Computed values

* RuRhTi2 in P4/mmm, tetragonal: PET-OMat-S (machine-learned potential) Hill-averaged shear modulus G_H 62.26 GPa, polycrystalline Young's modulus (Hill) 168.4 GPa, second-order elastic constant C11 277.5 GPa, second-order elastic constant C12 142.9 GPa, second-order elastic constant C13 158.3 GPa, second-order elastic constant C33 241.4 GPa
* B4 MgO, under uniaxial strain of +2.4% in the [0001] direction, other dimensions fixed: GGA-PBEsol (remark: without LO-TO splitting) highest phonon wavenumber at q = 0 (without LO–TO splitting) 512 cm^-1 [experiment: unstrained MgO (rocksalt, Fm-3m): highest zone-centre phonon = 396.5 cm⁻¹ (single crystal, 295 K, infrared reflectance)]
* chalcopyrite CuAlS2 in I-42d, +1.5% uniaxial strain along [100]: MACE-MPA-0 (machine-learned potential) V/N 19 Å3/atom [experiment: unstrained CuAlS2 (I-42d): volume = 18.38 Å³/atom (diffraction)]
* NbC in F-43m, +1.5% uniaxial strain along [111]: PET-OMat-S (machine-learned potential) E(ε) − E(0) 1.900 meV per atom, applied uniaxial stress (σ > 0 for tension) 2.739 GPa
* Si4GeC3 in P-43m, cubic: GGA-PBE heat of formation 0.2 eV per atom
* Ta2Se5 in Cmmm, orthorhombic: GGA-PBEsol heat of formation -0.4 eV per atom
* AuAg3 in P63/mmc, hexagonal: r²SCAN average DOS within approximately ±0.2 eV of the Fermi level 0.274 states/eV per atom
* Na3SbO4 in P-43n, cubic, under biaxial strain of -2% in the (111) plane: r²SCAN harmonic mean of the directional hole effective masses 2.920 m₀
* Sr2TiRuO6 in P4/mmm, +2.4% biaxial strain in the (001) plane: LDA calculated E_g 0.0 eV
* wurtzite InSb, +0.75% uniaxial deformation along [1-100]: r²SCAN length of lattice vector c 7.605 Å, ρ_calc 5.552 g/cc, mean NN distance 2.840 Å, shortest center-to-vertex distance in the In coordination polyhedron 2.840 Å, maximum distance from In to its first-shell neighbors 2.848 Å, mean ε_trans -0.174 % [experiment: InSb (P63mc): a = 4.571, c = 7.522 Å (nanostructure, X-ray diffraction); unstrained InSb (cubic, F-43m): density = 5.78 g/cm³]
* InAl2P3 in P3m1, trigonal: PET-OMat-S (machine-learned potential) V/N 23 Å3/atom
* WRu2IrO8 in Imm2, orthorhombic, 10 GPa: GGA-PBEsol average DOS within approximately ±0.4 eV of the Fermi level 0.389 states/eV per atom
* C15 YIr2 in Fd-3m, cubic: vdW-DF average DOS within approximately ±0.2 eV of the Fermi level 0.559 states/eV per atom
* NaLuHf2O6 in Pmm2: HSE06@PBE calculated E_g 4.8 eV
* SnPd2Te4Se2 in P3m1: PBE+D3(BJ) heat of formation -0.3 eV per atom
* InBAl2N4 in P-42m, tetragonal: r²SCAN heat of formation -0.8 eV per atom